First-principles data

PBE gives the (010) surface of PtPdGe2 [P21/m] (3.6 Å film) an electron work function of 4.84 eV.
MACE-MPA-0 (machine-learned potential) predicts that rhombohedral SnSi6C7 [R3m, rhombohedral] has a bulk modulus B0 of 202 GPa.
PBE predicts that LiAlPI [R3m] has a Fermi-surface average of vF of 2.382 10⁵ m/s.
WC predicts that a (11-20)-oriented slab of KBiS2 (t ≈ 10 Å, outermost K atoms replaced with Rb) has a CBM depth below vacuum of 2.79 eV.
PET-OMat-S (machine-learned potential) gives monoclinic Cs4ZnHgCl8 [Pm, monoclinic] a Voigt–Reuss–Hill shear modulus of 2.88 GPa, an isotropic Young's modulus in the Voigt–Reuss–Hill (VRH) scheme of 7.55 GPa, a highest phonon frequency at q = 0 for the cell used in the calculation of 270.6 cm⁻¹, an excess enthalpy over a mechanical mixture of P21 Cs2HgCl4 and P21 Cs2ZnCl4 of 1.490 meV atom⁻¹, a Poisson's ratio (Voigt–Reuss–Hill average) of 0.309 and a polycrystalline longitudinal sound velocity of 1.779 km s⁻¹.
PBEsol gives In4Te5S [Cm] a formation energy per atom of -0.29 eV atom⁻¹.
PBEsol predicts that a neutral Ir-on-Mn antisite in half-Heusler IrMnSb (24-atom simulation cell, with respect to the elemental phases) has a formation enthalpy of 0.95 eV.
PBE+D3(BJ) predicts that a neutral vacancy on the Se sublattice in trigonal Mo2S2SeTe [P3m1, trigonal] (simulation box of 24 atoms) has an average outward breathing displacement of the defect's nearest neighbours of -0.032 Å and a largest displacement of a host atom of 0.045 Å.
PBE predicts that the (110) facet of tetragonal ZrTiC2 [P4/mmm, tetragonal] (4.5 Å thin film) has a ⟨dNN⟩ of 2.141 Å, a film thickness measured between the outermost atomic centers of 2.293 Å and a minimum nearest-neighbour distance of 2.021 Å.
PBE predicts that substitutional O on the C site in rhombohedral Mo3CP2 [R32, rhombohedral] (1/4 substitution) has an electronic DOS in a window of about ±0.4 eV centered on the Fermi energy of 0.535 states/eV per atom.
PBEsol predicts that the (100) surface of orthorhombic TiNiSi [Pnma] (6.2 Å film) has an electron work function of 4.44 eV.
PBE gives tetragonal Ba3Sr3Pb2SO [I-42m, tetragonal] a mean atomic volume of 35.8 Å3/atom.
PBE predicts that a neutral vacancy on the O sublattice (site 1 of 4) in monoclinic YNbO4 [P21, monoclinic] (24-atom simulation cell, with respect to the elemental phases) (remark: doubtful: it includes the strain energy of another functional's geometry) has a formation enthalpy of 5.17 eV.
HSE06@PBE gives the (10-10) facet of wurtzite GaP [P63mc, hexagonal] (6.7 Å thin film) a CBM depth below vacuum of 3.48 eV. In the lab, GaP (cubic, F-43m) shows an electron affinity of 4 eV.
PBEsol+D3(BJ) predicts that a neutral C vacancy (site 4 of 4) in Si5C4Ge [Cm] (30-atom cell) has an electronic DOS in a window of about ±0.4 eV centered on the Fermi energy of 0.068 states/eV per atom.
r2SCAN gives a neutral B vacancy in calcite-type GaBO3 [R-3c] (40-atom cell) a total magnetic moment per cell of 3 μ_B and a maximum local spin moment of 0.803 μ_B.
SCAN predicts that the (010) facet of monoclinic In2AlP2As [Cm, monoclinic] (6.2 Å thin film) (remark: doubtful: it includes the strain energy of another functional's geometry) has a γ_surf of 0.80 J/m2.
MACE-MPA-0+D3(BJ) (machine-learned potential) predicts that α-Bi2Se3 has a mean atomic volume of 28.3 Å3/atom. When Bi2Se3 (R-3m) is measured, the volume is 28.38 Å³/atom (diffraction).
PBEsol gives the (010) facet of monoclinic InAlPAs [Cc, monoclinic] (12.2 Å thin film) a CBM depth below vacuum of 4.16 eV.
HSE03 gives the (110) facet of orthorhombic InAlP2 [Pmc21, orthorhombic] (10.4 Å thin film) a theoretical bandgap of 2.10 eV. Experimentally, Al0.5In0.5P (alloy, F-43m) has a smallest direct gap of 2.69 eV (film, 5 K).
PBEsol gives Sc3InN4 [C2/m] a formation energy per atom of -1.50 eV atom⁻¹.
PBEsol gives tetragonal Ta3NbSi4C8 [I-4m2, tetragonal] a formation energy per atom of 0.22 eV atom⁻¹.
WC predicts that monoclinic Pt2Al9 [P21/c, monoclinic] (remark: doubtful: it includes the strain energy of another functional's geometry) has a formation energy per atom of -0.46 eV atom⁻¹.
PBEsol+D3 gives Na3PSe4 [P-421c] a theoretical width of the largest electronic gap close to EF of 1.062 eV and a theoretical gap between the highest occupied and lowest unoccupied levels of 1.062 eV.
SCAN predicts that orthorhombic Y3TaO7 [Cmcm, orthorhombic] (remark: doubtful: it includes the strain energy of another functional's geometry) has a formation energy per atom of -3.79 eV atom⁻¹.
HSE06 predicts that the (110) surface of CaHF [F-43m] (11.5 Å film) has a theoretical lowest direct bandgap of 5.153 eV.
r2SCAN predicts that the (0001) facet of hexagonal GeO2 (9.6 Å thin film) (remark: doubtful: it includes the strain energy of another functional's geometry) has a γ_surf of 0.62 J/m2.
PBEsol predicts that monoclinic YScInN3 [P2/m, monoclinic] has a formation energy per atom of -1.23 eV atom⁻¹.
AM05 gives the (100) surface of MgPbO2 [P4/nmm] (8.0 Å film) (remark: doubtful: the run may have ended in a false, metastable or unconverged electronic or spin state) a CBM depth below vacuum of 3.16 eV.
PBEsol predicts that N substituting for O in thenardite (Na2SO4) [Fddd] (1 in 16) has a total magnetic moment per cell of 1 μ_B and a maximum local spin moment of 0.414 μ_B.
GFN1-xTB (tight binding) gives a neutral Ge-on-Sn antisite in monoclinic SnGeSi2C4 [Pm, monoclinic] (simulation box of 32 atoms) a theoretical width of the largest electronic gap close to EF of 1.810 eV and a theoretical gap between the highest occupied and lowest unoccupied levels of 1.810 eV.
PBE gives NiAs-type SnAu a unit-cell parameter a of 4.408 Å, a lattice constant c of 5.659 Å, a density of 11.01 g/cc, a ⟨dNN⟩ of 2.871 Å and a mean Au–neighbor distance (8 nearest neighbors) of 2.891 Å. Experimentally, it has a = 4.31, c = 5.5 Å (NiAs type, composition may deviate from nominal) and a density of 11700 kg/m³ (δ).